{"formula": "monoclinic Ba1 Li1 O4 V1", "sg": "Cc, #9", "xc": "G0W0 with spin-orbit coupling", "computed band gap [eV]": 6.60}
{"formula": "tetragonal Ag1 P1 Te4 Tl2", "sg": "I-42m, #121", "xc": "HSE06", "computed band gap [eV]": 0.49}
{"formula": "tetragonal Ca1 Cd1 Sr2", "sg": "P4mm, #99", "xc": "r²SCAN", "computed band gap [eV]": 0.00}
{"formula": "BaZnSbF", "sg": "P4/nmm", "xc": "r2SCAN+rVV10", "computed band gap [eV]": 0.00}
{"formula": "Mg4CdS5", "sg": "I-4m2", "xc": "r2SCANh", "computed band gap [eV]": 3.86}
{"formula": "orthorhombic Ga1 Na5 O4", "sg": "Pmmn, #59", "xc": "HSE06", "computed band gap [eV]": 3.92}
{"formula": "NaBa2ScO2(O2)2", "sg": "C2", "xc": "r²SCAN", "computed band gap [eV]": 3.38}
{"formula": "monoclinic Al1 O9 P3", "sg": "P2_1/c, #14", "xc": "DD-r2SCANH", "computed band gap [eV]": 11.42}
{"formula": "Cs2ScInBr6", "sg": "Fm-3m", "xc": "an optimally tuned hybrid with spin-orbit coupling", "computed band gap [eV]": 4.30}
{"formula": "cubic Au4 Be1 Cs2", "sg": "F-43m, #216", "xc": "HSE06", "computed band gap [eV]": 0.00}
{"formula": "monoclinic Al1 Co2 Lu2 Si3", "sg": "Cm, #8", "xc": "r²SCAN", "computed band gap [eV]": 0.00}
{"formula": "spinel CdSc2S4", "xc": "an optimally tuned hybrid with spin-orbit coupling", "computed band gap [eV]": 2.37, "experiment": "optical gap 2.3 eV (spinel, optical absorption)"}
{"formula": "cubic Cl6 Cs2 Hf1", "sg": "Fm-3m, #225", "case": "start: r²SCAN", "xc": "GW (G0W0@r2SCAN)", "computed band gap [eV]": 7.16, "experiment": "optical gap 5.6 eV (powder, photoluminescence excitation maximum of the intrinsic 375 nm emission)"}
{"formula": "orthorhombic Ca5 Pb3 Sr1", "sg": "Imm2, #44", "xc": "HSE06", "computed band gap [eV]": 0.99}
{"formula": "tetragonal Ge1 Ni2 P1 Sr1", "sg": "P4/nmm, #129", "xc": "r²SCAN", "computed band gap [eV]": 0.00}
{"formula": "hexagonal Ag1 Nb1 S2", "sg": "P6_3/mmc, #194", "xc": "HSE06", "computed band gap [eV]": 0.43}
{"formula": "Ti6BiSb", "sg": "F4132", "xc": "PBE", "computed band gap [eV]": 0.00}
{"formula": "ilmenite-type MnTiO3", "xc": "r2SCAN+rVV10", "computed band gap [eV]": 1.86}
{"formula": "cubic Co9 Cu1 Fe6", "sg": "Pm-3m, #221", "xc": "r²SCAN", "computed band gap [eV]": 0.00}
{"formula": "hexagonal Ca2 Cl6 Pb1", "sg": "P-6, #174", "xc": "DD-RSH-CAM with spin-orbit coupling", "computed band gap [eV]": 5.32}
{"formula": "ruarsite (RuAsS)", "sg": "P21/c", "xc": "HSE06", "computed band gap [eV]": 1.57, "experiment": "optical gap 1.2 eV (arsenopyrite type, 298 K, approximate, diffuse reflectance)"}
{"formula": "hexagonal Ca5 H1 P3", "sg": "P6_3/mcm, #193", "xc": "HSE06", "computed band gap [eV]": 1.33}
{"formula": "BiPoF", "sg": "P3m1", "xc": "HSE06", "computed band gap [eV]": 0.79}
{"formula": "monoclinic Os1 Sb1 Se1", "sg": "P2_1/c, #14", "xc": "HSE06", "computed band gap [eV]": 1.79}